Computed values

Q: What does DFT (PBEsol) give for a neutral Pd vacancy (VPd) in NiPdCo (space group P3m1, trigonal) (27-atom cell, from the pure elements)?
A: The defect formation energy is 1.4 eV.

Q: What does DFT (PBEsol) give for a NiCoFe2(110) slab (space group Pmmm, orthorhombic) (6.2 Å film)?
A: The work function is 4.8 eV.

Q: What does DFT-LDA give for a Fe2CaP2(100) slab (space group I4/mmm, tetragonal) (3.8 Å film) (remark: doubtful: it includes the strain energy of another functional's geometry)?
A: The surface energy is 2.3 J/m².

Q: What does DFT (PBEsol) give for a CuCoSi4(11-20) slab (space group R-3m, rhombohedral) (7.7 Å film)?
A: The density of states within about 0.2 eV of the Fermi level is 0.320 states/eV per atom.

Task: estimate the PBE0@PBE result for a nanosheet of Janus SnSSe (space group P3m1, trigonal) (4 layers) (remark: doubtful).
Answer: ionization potential 7.2 eV

Q: What does PET-OMAD-S+D3(BJ) (machine-learned potential) give for ordered Na0.5Li0.5Cl (space group P4/mmm, tetragonal)?
A: The energy of formation is -1.9 eV per atom.

Q: What does PBEsol0 give for NaLiGe4N6 (space group Cm) (remark: doubtful: it includes the strain energy of another functional's geometry)?
A: The energy of mixing from LiGe2N3 and NaGe2N3 in the Cmc21 structure is 11.12 meV/atom.

Q: What does DFT (PBE) give for a MoWVSi6(100) slab (space group Fmm2, orthorhombic) (9.0 Å film) (remark: doubtful: it includes the strain energy of another functional's geometry)?
A: The surface energy is 2.2 J/m².

Q: What does PBE+D3 give for an orthorhombic GaLaO3(001) slab (space group Pnma, orthorhombic) (5.5 Å film)?
A: The electron affinity is 2.9 eV.

Q: What does rigid-ion Morse (force field) give for SnGeSi4O12 (space group C2, monoclinic)?
A: The bulk modulus is 30 GPa.

Q: What does HSE06@PBE give for Ru substituting for Mo in a sheet of WMoO4 (1 in 6)?
A: The ionization potential is 7.0 eV.

Q: What does DFT (PBEsol) give for Ga substituting for Zn (next to 6 Ge, 4 Ti and 2 Zn) in Zn3Ti2Ge3 (space group C2/m) (1 in 9)?
A: The substitution energy is -0.3 eV.

Q: What does DFT-LDA give for a Si3CGe2(11-20) slab (space group P3m1, trigonal) (3.6 Å film)?
A: The mean distance to the nearest neighbour is 2.066 Å, the distance between the film's outermost nuclei is 2.774 Å and the shortest distance between two atoms is 1.792 Å.

Task: estimate the r2SCAN+rVV10 result for a (100) film of SrSnP (about 9 Å thick (on the ordered crystal's own axes), with Ga for the outermost Sn).
Answer: work function 3.1 eV

Task: estimate the RPBE result for a neutral Li vacancy (VLi) in alpha-AlLiO2 (64-atom cell, from the pure elements) (remark: doubtful: it includes the strain energy of another functional's geometry).
Answer: defect formation energy 4.6 eV

Q: What does PBE+D3(BJ) give for a substitutional Br impurity (BrTe) in Te-I (under +1% of biaxial strain in the (0001) plane, 1 in 27) (remark: doubtful: the k-mesh, or the interpolation on it, may be too coarse)?
A: The lattice constant c is 6.050 Å, the mean distance from the doped site to its 2 nearest neighbours is 3.150 Å and the change in volume per atom is 0.667 %.

Q: What does DFT (PBE) give for the (0001) surface of alpha-quartz SiO2 (space group P3121) (7.4 Å film)?
A: The ionization potential is 8.5 eV.
When SiO2 (amorphous) is measured, the ionisation energy is 9.4 eV.

Q: What does DFT (PBEsol) give for Sn4AuAg3La3 (space group Cm, monoclinic)?
A: The volume is 24 Å³ per atom.

Task: estimate the optB88-vdW result for Al12Mo (space group Im-3, cubic).
Answer: density of states within about 0.4 eV of the Fermi level 0.314 states/eV per atom

Task: estimate the PBE+D3(BJ) result for a sheet of ZrSeTe (space group P3m1) (1 layer).
Answer: cleavage energy 0.5 J/m²

Q: What does SevenNet-0 (machine-learned potential) give for GaCuS2 (space group P4/mmm, tetragonal)?
A: The volume is 16 Å³ per atom.
Measurements on GaCuS2 (I-42d) find a volume of 18.72 Å³/atom (diffraction).

Q: What does LAK give for a neutral Cl interstitial in LaBi2O4Cl (space group P4/mmm) (32-atom cell)?
A: The largest spin moment on one atom is 0.111 μB.

Task: estimate the PET-OMAD-S (machine-learned potential) result for cubic SbNa3 (space group Fm-3m).
Answer: volume 26 Å³ per atom
Measurements on SbNa3 (P63/mmc) find a volume of 29.48 Å³/atom (diffraction).

Q: What does HSE06 hybrid DFT give for an ordered AlP0.4As0.6(100) slab (space group I-4m2, tetragonal) (7.9 Å film)?
A: The calculated band gap is 1.8 eV.